- Al5Rh3Mg2 (R-3m): DFT-r2SCAN shear elastic modulus 50 GPa, elastic modulus (E) 133 GPa
- 3R graphite (carbon): r2SCAN+rVV10 shear elastic modulus 121 GPa, elastic modulus (E) 292 GPa [expt.: C (Fd-3m): shear modulus = 535.7 GPa (295 K, Voigt-Reuss-Hill average of measured elastic constants); C (diamond, Fd-3m): Young's modulus = 1200 GPa (approximate value)]